{"formula": "2H-AlCuO2", "sg": "P63/mmc", "experimental value": "volume = 9.99 Å³/atom (diffraction)", "xc": "CHGNet 0.3.0 (machine-learned potential)", "volume [Å³/atom]": 10}
{"formula": "orthorhombic Sn2HfSiO8", "sg": "Cmmm", "xc": "MACE-MPA-0 (machine-learned potential)", "volume [Å³/atom]": 11}
{"formula": "L10 MnPt", "case": "+1% [001] uniaxial strain", "experimental value": "unstrained MnPt (P4/mmm): volume = 13.79 Å³/atom (diffraction)", "xc": "PET-OMat-S (machine-learned potential)", "remark": "doubtful: it relaxed to a cell whose proportions differ from the given one's by over 8%", "volume [Å³/atom]": 15}
{"formula": "monoclinic WNbGeSi3", "sg": "Cm", "case": "at 2 GPa", "xc": "MACE-MPA-0 (machine-learned potential)", "volume [Å³/atom]": 14}
{"formula": "Ga3Al2N2As3", "sg": "R3m", "xc": "LDA", "volume [Å³/atom]": 17}
{"formula": "trigonal Ca3SSe2", "sg": "P3m1", "xc": "PBE", "volume [Å³/atom]": 26}
{"formula": "trigonal Zn2MgCd3O6", "sg": "P31m", "xc": "r²SCAN+rVV10", "volume [Å³/atom]": 14}
{"formula": "tetragonal TiZrSrBaO6", "sg": "P42/mmc", "xc": "r2SCAN", "volume [Å³/atom]": 13}
{"formula": "monoclinic CoFe6", "sg": "C2/m", "xc": "PBE", "volume [Å³/atom]": 12}
{"formula": "rhombohedral Al2PAs", "sg": "R3m", "case": "under biaxial strain of -1.2% in the (0001) plane", "xc": "PET-OMat-S (machine-learned potential)", "volume [Å³/atom]": 22}
{"formula": "rhombohedral AlGaO3", "sg": "R-3c", "xc": "MACE-MPA-0 (machine-learned potential)", "volume [Å³/atom]": 9}
{"formula": "B11 TiAg", "sg": "P4/nmm", "case": "+1.5% uniaxial strain along [001]", "experimental value": "unstrained TiAg (P4/mmm): volume = 17.17 Å³/atom (diffraction)", "xc": "EAM (force field)", "volume [Å³/atom]": 18}
{"formula": "rhombohedral BiNbLi2O6", "sg": "R3", "case": "+1% [0001] uniaxial strain", "xc": "PBE", "volume [Å³/atom]": 13}
{"formula": "MgCu2SiSe4", "sg": "Pmn21", "experimental value": "volume = 21.98 Å³/atom (293 K, diffraction)", "xc": "PET-OMat-S (machine-learned potential)", "volume [Å³/atom]": 23}
{"formula": "orthorhombic SnSe2", "sg": "Ibam", "experimental value": "SnSe2 (P-3m1): volume = 25.73 Å³/atom (diffraction)", "xc": "PBE+D3(BJ)", "volume [Å³/atom]": 31}
{"formula": "cubic ZrPbO3", "sg": "Pm-3m", "case": "at 20 GPa", "experimental value": "ZrPbO3 (Pbam) at ambient pressure: volume = 14.25 Å³/atom (300 K, diffraction)", "xc": "r2SCAN", "volume [Å³/atom]": 13}